{"formula": "trigonal Sn2Ge3Si7", "sg": "P3m1, No. 156", "case": "phosphorus atom occupying a silicon lattice site (site 5 of 7), 1/21 substitution", "xc": "r2SCAN", "near-Fermi-level density of states (DOS, window half-width ≈ 0.4 eV) [states/eV per atom]": 0.137}
{"formula": "vanadium dioxide(R)", "case": "(001) facet, 7.0 Å thick film", "xc": "PBE+U", "remark": "doubtful", "E_vac − E_CBM [eV]": 4.80}
{"formula": "trigonal ZnI2O6", "sg": "P3, No. 143", "xc": "HSEsol", "calculated max. energy gap near EF [eV]": 4.270, "calculated E_LUMO − E_HOMO [eV]": 4.270, "lab value": "ZnI2O6 (P21): band gap = 3.9 eV (powder, optical absorption edge)"}
{"formula": "Al2CoRu", "sg": "P4/mmm", "xc": "revPBE", "remark": "doubtful", "near-Fermi-level density of states (DOS, window half-width ≈ 0.4 eV) [states/eV per atom]": 0.568}
{"formula": "rhombohedral scandium aluminate (ScAlO3)", "sg": "R3c, No. 161", "xc": "rigid-ion Morse (force field)", "mean atomic volume [Å³ per atom]": 10.0, "lab value": "ScAlO3 (Pnma): volume = 9.30 Å³/atom (diffraction)"}
{"formula": "trigonal SiGe", "sg": "P3m1, No. 156", "case": "sulfur atom occupying a germanium lattice site (site 3 of 6), 1/18 substitution", "xc": "LDA", "lattice constant a [Å]": 3.883, "unit-cell edge length c [Å]": 19.19, "avg. dopant–NN distance (4 neighbors) [Å]": 2.406, "atomic volume change ΔΩ/Ω0 [%]": -0.104}
{"formula": "rhombohedral Mo3Ta", "sg": "R-3m, No. 166", "case": "neutral tantalum vacancy, 32-atom supercell, Ta-rich conditions", "xc": "r2SCAN", "remark": "doubtful: it includes the strain energy of another functional's geometry", "E_f [eV]": 3.87}
{"formula": "orthorhombic Sn3GeO8", "sg": "Cmmm, No. 65", "case": "neutral antisite germanium on the tin sublattice (site 1 of 2), supercell size: 48 atoms, reference: pure elements", "xc": "PBE+D3(BJ)", "remark": "doubtful: it includes the strain energy of another functional's geometry", "E_f [eV]": -0.13}
{"formula": "rhombohedral GaAl3La4O12", "sg": "R-3, No. 148", "xc": "PBEsol", "conduction-band effective mass [m_e]": 0.99}
{"formula": "alpha-arsenic", "xc": "PBE+D3(BJ)", "polycrystalline shear modulus in the Voigt-Reuss-Hill approximation [GPa]": 45.28, "Young's modulus E in the Hill approximation [GPa]": 108.0, "C11 [GPa]": 161.2, "C12 [GPa]": 35.12, "C13 [GPa]": 30.49, "C33 [GPa]": 64.27, "lab value": "Young's modulus = 39.8 GPa, C11 = 130 GPa (trigonal, single crystal, 298 K), C12 = 30.3 GPa (trigonal, single crystal, 298 K), C13 = 64.3 GPa (trigonal, single crystal, 298 K), C33 = 59.1 GPa (α-As)"}
{"formula": "fcc gold", "xc": "PBE+D3(BJ)", "near-Fermi-level density of states (DOS, window half-width ≈ 0.4 eV) [states/eV per atom]": 0.304, "intraband plasma frequency ωp (isotropic average) [eV]": 8.924, "direction-averaged resistivity scaling figure of merit (ρ0λ) [10⁻¹⁶ Ω m²]": 8.424, "lab value": "plasma energy = 9.03 eV"}
{"formula": "SnGeCr4Si2Se12", "case": "2D sheet", "xc": "PBE", "remark": "doubtful", "E_vac − E_CBM [eV]": 4.81}
{"formula": "rhombohedral Pb2PF", "sg": "R-3m, No. 166", "case": "(11-20) facet, 8.3 Å thick film", "xc": "PBE", "valence band maximum below the vacuum level [eV]": 4.03}
{"formula": "monoclinic In2MgSb", "sg": "Cm, No. 8", "xc": "SevenNet-0 (machine-learned potential)", "mean atomic volume [Å³ per atom]": 27.1}
{"formula": "rhombohedral SiC4", "sg": "R3m, No. 160", "case": "boron atom occupying a carbon lattice site (site 8 of 8), 1/32 substitution", "xc": "PBE", "remark": "doubtful", "energy of substitution [eV]": 2.19}
{"formula": "fcc copper", "case": "(001) facet, 5.4 Å thick film", "xc": "PBE", "remark": "doubtful: it includes the strain energy of another functional's geometry", "surface energy γ [J m⁻²]": 1.48, "lab value": "Cu (fcc, Fm-3m): mean surface energy = 1.7 J/m²"}